TeS4O14 [P21/c] was studied in at 0 K, the Pockels tensor, where its largest clamped Pockels coefficient r equals 0.00 pm/V, its clamped n³r over the permittivity along the field in the best direction equals 0.00 pm/V and its largest clamped n³r equals 0.00 pm/V.
Within r2SCAN, Ba2GeAs2P2 [I212121] (temperature: 300) is found to have a lattice thermal conductivity in its best direction at 300 K by the Boltzmann equation in r2SCAN of 1.63 W/(m K), a mean lattice thermal conductivity with one isotope of each element at 300 K by the Boltzmann equation in r2SCAN of 1.29 W/(m K), a share of the heat-carrying phonons' scattering that is by four-phonon collisions at 300 K by the Boltzmann equation in r2SCAN of 8.4 %, a free path beyond which half of the heat is carried at 300 K by the Boltzmann equation in r2SCAN of 24.1 nm, a lattice thermal conductivity along a at 300 K by the Boltzmann equation in r2SCAN of 1.63 W/(m K) and a lattice thermal conductivity along b at 300 K by the Boltzmann equation in r2SCAN of 1.18 W/(m K).
InGaTeO6 [P42nm] was studied in HSE06, where its theoretical band gap equals 2.76 eV.
Li4Cu2Te3 [P-3m1] was studied in r2SCAN+D4 with the gap of HSE06, with independent particles, where its film's extinction coefficient k at 248 nm equals 1.33 and its film's refractive index n at 248 nm equals 2.91.
Within G0W0@PBEsol, CuGaAl [F-43m] (start: PBEsol) is found to have a quasiparticle weight Z at the Fermi level by G0W0 from PBEsol of 0.75, a narrowing of the bands at the Fermi level by G0W0 from PBEsol of -7 % and an occupied bandwidth by G0W0 from PBEsol of 10.96 eV.
Within r2SCAN, Y3N2S(01-13) [P-3m1] is found to have a work function of 2.38 eV.
Within DD-r2SCANH with spin-orbit coupling, CsTl3Sn4S6 [R3] is found to have an excess of the least direct gap over the band gap by DD-r2SCANH of 0.01 eV.
Sc2N4Te [Fd-3m] was studied in r2SCAN, where its density equals 5.17 g/cm³, its energy above competing phases equals 516 meV/atom, its cohesive energy equals 4.95 eV/atom and its states at Fermi level equals 0.03 per eV per atom.
Within r2SCAN, ordered Mg0.8Cd0.2S [Cmc21] is found to have a share of the positive part of the expansion at 300 K that modes with a negative Grüneisen parameter cancel, by r2SCAN of 32 %, a mean linear thermal expansion at 300 K in the full quasi-harmonic approximation by r2SCAN of 5.4 10⁻⁶/K and a mismatch between 17 × 10⁻⁶/K and the mean linear thermal expansion at 300 K by r2SCAN of 11.7 10⁻⁶/K.
NaFeO2 [Pna21] was studied in r2SCAN+U, where its volume equals 13.6 Å³/atom. When NaFeO2 (Pna21) is measured, the volume is 13.60 Å³/atom (diffraction).
Within HSE06, TbCuS2 [P21/c] (remark: 4f levels left out) is found to have a theoretical least direct gap of 2.18 eV.
Within a learned potential, on a structure that the potential relaxed and DFT didn't, Sc2PdSi3 [P21/m] is found to have a volume by a learned potential, on a structure that it relaxed and DFT didn't of 15.93 Å³ per atom, a formation energy by a learned potential, on a structure that it relaxed and DFT didn't of -0.739 eV per atom and an energy above rivals by a learned potential, on a structure that it relaxed and DFT didn't of 70 meV per atom.
AcZnIn [P63mc] (spin-orbit: if heavy) was studied in the Boltzmann equation for a metal (r2SCAN, scaled by Ziman's formula, with PBEsol's spin-orbit correction), where its phonon-limited resistivity at 77 K by Ziman's formula in r2SCAN, with any correction for spin-orbit coupling equals 10.91 μΩ cm.
Within r2SCAN, ordered Ga1.25Al1.75O4 [P63/mmc] is found to have a formation energy of -2.72 eV/atom.
Within PBEsol, Na2NiBeGa4As3 [R3m] is found to have a resistivity at 300 K of a square wire 8 nm wide of 31.3 μΩ cm.
O3-lithium cobalt oxide was studied in r2SCANh, where its theoretical least direct gap equals 3.49 eV and its density equals 5.16 g/cm³. Experimentally, it has a density of 5.06 g/cm³ (α-NaFeO2 type, theoretical density of the crystal).
TiSi39C40 [Pm] was studied in HSE06, where its theoretical band gap equals 2.64 eV.
Within HSE06+D3, AuAlSnTe4 [P2/m] is found to have a volume of 26.8 Å³/atom.
Within PBEsol, Nb5Be2Si [I4/mcm] is found to have a density of 7.20 g/cm³, an energy above competing phases of 48 meV/atom and a states at Fermi level of 0.75 per eV per atom.
Within r2SCAN+rVV10, Cu15In4CrS20 [I-4] is found to have a volume of 18.6 Å³/atom.
Within HSE06, CsZnSF [Cmcm] is found to have a formation energy of -1.73 eV/atom.
Mn3FeCo4 [P4/mmm] was studied in r2SCAN, where its shear modulus equals 117 GPa and its Young's modulus equals 295 GPa.
Within HSE06, PbCuScS3 [Cmcm] is found to have a theoretical band gap of 2.05 eV.
Within r2SCAN, with independent particles, Re3Ru2OsB9 [P-62m] is found to have a film's extinction coefficient k at 248 nm of 2.64 and a film's refractive index n at 248 nm of 2.78.
Within r2SCAN, BaSr6PbBe4Ti7O26 [Cm] is found to have a density of 5.27 g/cm³, an energy above competing phases of 46 meV/atom and a cohesive energy of 6.27 eV/atom.
Within strained cells' stresses (r2SCAN+rVV10), SnGeSeS [Pmc21] (temperature: 900, bands: hse06, carriers: electrons, doping: 19) is found to have a longitudinal modulus, as AMSET was given it of 62 GPa.
Within r2SCAN+rVV10, Sr6Bi3O [Cmc21] is found to have a shear modulus of 11 GPa and a Young's modulus of 29 GPa.
PbZnTe2 [R3m] (temperature: 300) was studied in r2SCAN+rVV10, where its lattice thermal conductivity along c at 300 K by the Boltzmann equation in r2SCAN equals 1.16 W/(m K).
BaLaScZrO6 [P21] was studied in r2SCAN, where its shear modulus equals 85 GPa and its Young's modulus equals 216 GPa.
ScMgAl2 [I4/mmm] was studied in r2SCAN+rVV10, where its density equals 2.71 g/cm³, its energy above competing phases equals 157 meV/atom, its cohesive energy equals 3.62 eV/atom and its states at Fermi level equals 0.50 per eV per atom.
AlB2-type LuB2 [P6/mmm] was studied in r2SCAN, from the Fermi surface, where its mean plasma frequency equals 5.84 eV.
Within r2SCAN+U, SnMoO4 [C2/c] is found to have a magnetic moment of 0.00 μB/atom.